Calculated properties

vdW-DF-cx gives alpha-caesium antimony chloride in P321 an E_form of -1.60 eV per atom.

As measured, NbI5 (phase not stated) has a formation enthalpy of -0.468 eV/atom (298 K). revPBE predicts that NbI5 in P-1 (remark: it relaxed far from the starting structure) has an E_form of -0.47 eV per atom.

Experiment gives Bi4GeTe7 (P-3m1) a formation enthalpy of -191 kJ/mol, or -0.165 eV/atom (quantitative DTA). HSE06, corrected for spin-orbit coupling predicts that Bi4GeTe7 in P-3m1 has an E_form of -0.15 eV per atom.

In experiments on VPt2 (Immm), the formation enthalpy is -111.6 kJ/mol (direct synthesis calorimetry at 1473 K). DFT (PBEsol) predicts that MoPt2-type VPt2 in Immm has an E_form of -0.57 eV per atom.

Experiment gives Pr2O3 (P-3m1) a formation enthalpy of -1810 kJ/mol, or -3.752 eV/atom (powder, 298.15 K, assessed solution calorimetry). HSE06+D3 gives A-type praseodymium sesquioxide in P-3m1 an E_form of -3.47 eV per atom.

Experiment gives CrCl2 (Pnnm) a formation enthalpy of -94.5 kcal/mol (orthorhombic, 298 K). revPBE+D3 predicts that CrCl2 in Pnnm (remark: D3 may have made this false) has an E_form of -1.12 eV per atom.

DFT (PBEsol) predicts that dipotassium telluride in Fm-3m has an E_form of -1.00 eV per atom.

In experiments on Cu6Sn5 (C2/c), the formation enthalpy is -77.4 kJ/mol (η', 298 K). r2SCAN+D3 predicts that Cu6Sn5 in C2/c has an E_form of 0.01 eV per atom.